Computed values

Compound	Space group	System	lab value	Functional	Remark	Result
Ta2NbPO10	Pmm2	-	-	r2SCAN	-	energy of formation -2.54 eV/atom
TlZr	No. 129	-	-	r2SCAN	-	density 10.31 g/cm³; mean distance to the nearest neighbour 3.035 Å; lattice constant a 3.929 Å; lattice constant c 6.170 Å; mean distance from the Tl site to its 14 nearest neighbours 3.386 Å
InNa₃Se₂	No. 47	-	-	PET-OMAD-S (machine-learned potential)	-	energy of formation -0.59 eV/atom
ZrGeSi2O8	P2/m	-	-	PBE	-	volume 9.7 Å³/atom
ordered Ba₀.₅Ca₀.₅Si₂	No. 10	with the lattice vectors of BaSrSi₄	-	LDA	-	density of states within about 0.2 eV of the Fermi level 0.231 states/eV per atom
CsCdBr3	P63/mmc	-	CsCdBr3 (P63mc): volume = 34.87 Å³/atom (293 K, diffraction)	PBE+D3(BJ)	-	volume 34.5 Å³/atom
Ga3N2Sb	P3m1	-	-	TPSS	doubtful	density of states within about 0.4 eV of the Fermi level 0.201 states/eV per atom
HfN₆Zr₅	No. 12	+0.5% uniaxial strain parallel to [010]	-	CHGNet 0.3.0 (machine-learned potential)	-	energy relative to the unstrained cell 0.126 meV/atom; uniaxial stress, positive in tension 0.636 GPa
N₂OSiTi	No. 9	-	-	SCAN	-	theoretical band gap 2.84 eV
CsCl-type RuSi	Pm-3m	-1% uniaxial strain along [110]	-	PBE	-	energy relative to the unstrained cell 0.721 meV/atom; uniaxial stress, positive in tension -1.949 GPa
NbWSe4	-	sheet, +1.5% biaxial strain in its plane	-	LDA	-	work function 5.67 eV
SSeTeZn₃	No. 156	under biaxial strain of -0.5% in the (0001) plane	-	MACE-MPA-0 (machine-learned potential)	-	energy relative to the unstrained cell 0.393 meV/atom; mean in-plane stress, positive in tension -0.519 GPa
hcp Mg	P63/mmc	-	highest zone-centre phonon = 7.23 THz (hcp, 290 K, Γ3+ mode, from force-constant fit to measured phonon data)	r2SCAN	without LO-TO splitting	top optical phonon 265 cm-1
ordered W₀.₂₅Mo₀.₇₅SSe	No. 156	under biaxial strain of +2% in the (0001) plane	-	GFN1-xTB (tight binding)	doubtful: it relaxed to a cell whose proportions differ from the given one's by over 8%	theoretical smallest direct gap 0.741 eV
SrLaCuO4	Cmmm	-	-	PBEsol	-	volume 12.9 Å³/atom
As₂MoV	No. 156	-	-	PET-OMat-S (machine-learned potential)	-	bulk modulus 154 GPa